Computed values

When Ti6BSi2 (P-62m) is measured, the volume is 14.86 Å³/atom (diffraction). When Ti6BSi2 (space group P-62m) is calculated with DFT-r2SCAN, the mean atomic volume is 14.6 Å³/atom.
We ran DFT-PBE on NbVC2 (space group R-3m) and found that its lattice parameter along the a axis is 3.076 Å, its c-axis length is 14.88 Å, its D_calc is 6.858 g/cc and its average nearest-neighbor distance ⟨dNN⟩ is 2.146 Å.
We ran DFT-PBE on CrHfSb2 (space group P-3m1) (with the lattice vectors of TiCrSb2) and found that its magnetic moment per atom is 0.51 Bohr magnetons per atom.
We ran PET-OMat-S+D3(BJ) (machine-learned potential) on ordered InSe0.75S0.25 (space group P3m1) and found that its elastic constant C44 is 9.59 GPa and its isotropic Poisson ratio (VRH) is 0.277.